Simulation summary

Calculations on Zr6CuBi2 (P-62m) with r²SCAN yield a DOS within ~0.2 eV of EF of 0.730 states/eV per atom.
With r²SCAN, we obtain for orthorhombic Al5 Ru3 Ti1 (#44) (under 5 GPa pressure) a DOS within ~0.2 eV of EF of 0.389 states/eV per atom.
Calculations on cubic Ca1 Nb1 S3 (#221) (fixed SrNbS3 cell) with HSE06 yield a DOS within ~0.2 eV of EF of 0.235 states/eV per atom.
Calculations on tetragonal Ag1 Ba1 Mg1 (#129) with WC yield a DOS within ~0.2 eV of EF of 0.771 states/eV per atom and a second-order elastic constant C12 of 24.30 GPa.
Calculations on tetragonal Al1 Mg6 Sn1 (#123) ((100) plane strained biaxially by +1.5%, remaining dimensions unchanged) with HSE06 yield a DOS within ~0.2 eV of EF of 0.351 states/eV per atom.
With SCAN, we obtain for hcp Ru (P63/mmc) (-1.6% biaxial strain in the (0001) plane) a DOS within ~0.2 eV of EF of 0.710 states/eV per atom, an average vF of 7.544 10⁵ m/s and a ⟨σ∥⟩ (tension positive) of -12.60 GPa.
With optB86b-vdW, we obtain for monoclinic Ni6 Sn1 Sr2 (#12) a DOS within ~0.2 eV of EF of 0.906 states/eV per atom.
Calculations on D022 Pd3In (+3.6% [100]/[001] shear strain) with HSE06 yield a DOS within ~0.2 eV of EF of 0.278 states/eV per atom and an average vF of 9.221 10⁵ m/s.
Calculations on monoclinic Ru1 Ta2 (#12) with TM yield a DOS within ~0.2 eV of EF of 0.679 states/eV per atom.
Calculations on tetragonal P1 Pd1 Rh1 (#129) with r²SCAN yield a DOS within ~0.2 eV of EF of 0.166 states/eV per atom, a VRH shear modulus G of 60.30 GPa, a Young's modulus (Voigt–Reuss–Hill average) of 162.6 GPa, a second-order elastic constant C11 of 249.4 GPa, a second-order elastic constant C12 of 144.4 GPa and a second-order elastic constant C13 of 120.2 GPa.
Calculations on hexagonal Fe3 Sn1 (#194) with LDA yield a DOS within ~0.2 eV of EF of 0.822 states/eV per atom, a spin polarization P close to the Fermi level of -32.07 % and a maximum local spin moment of 2.092 Bohr magnetons. Experiment gives Fe3 Sn1 (P63/mmc) an ordered moment of 2.27 μB (single crystal, for Fe, 2 K, SQUID saturation magnetisation per Fe).
With r2SCAN+D3(BJ), we obtain for rhombohedral Se2 Ta1 (#166) (under uniaxial strain of +0.8% in the [1-100] direction) a DOS within ~0.2 eV of EF of 0.545 states/eV per atom, an average vF of 4.949 10⁵ m/s, an energy difference ΔE with respect to the unstrained lattice of 0.584 meV/atom and a uniaxial stress (tension positive) of 1.011 GPa.